V2TaHfGe2 [P4mm] by r²SCAN → volume 15.7 Å³/atom
Al2Ga3N4P [R3m], +1% biaxial strain in the (10-10) plane by HSE → volume 12.7 Å³/atom
CdLiSBr [P3m1] by GGA-PBEsol → volume 24.9 Å³/atom
FrRbSe3S [Cm] by r²SCAN (remark: doubtful: it relaxed to a cell whose proportions differ from the given one's by over 8%) → volume 34.9 Å³/atom
AlGaSeS [Pm] by PET-OMat-S+D3(BJ) (machine-learned potential) → volume 23.0 Å³/atom
face-centered cubic Ir, -1.5% uniaxial strain along [111] by DFT-LDA → volume 13.9 Å³/atom [lab value: unstrained Ir (Fm-3m): volume 14.15 Å³/atom (diffraction)]
Ga3AlP2As2 [P3m1], +1.6% uniaxial strain along [1-100] by GGA-PBEsol → volume 21.6 Å³/atom
Ga5P4Sb [Imm2], +0.5% biaxial strain in the (100) plane by GGA-PBEsol → volume 21.7 Å³/atom
CoGeSi [F-43m] by DFT-LDA → volume 13.2 Å³/atom
W2NbTaC3 [R3m] by r²SCAN → volume 11.8 Å³/atom
AlB2-type Ga2Ba by GGA-PBEsol → volume 27.8 Å³/atom
WSi [P213] by PET-OMAD-S (machine-learned potential) → volume 14.3 Å³/atom
Sn2HfS6 [R-3] by HSE06+D3(BJ) → volume 21.9 Å³/atom
In2AlGa2As5 [R3m] by r2SCAN+SOC → volume 25.0 Å³/atom
TiSiC2 [P3m1], -3% uniaxial strain along [0001] by OFR2 → volume 11.5 Å³/atom
Cu2GeS2Te [Imm2], -2% uniaxial strain along [010] by GGA-PBEsol → volume 20.2 Å³/atom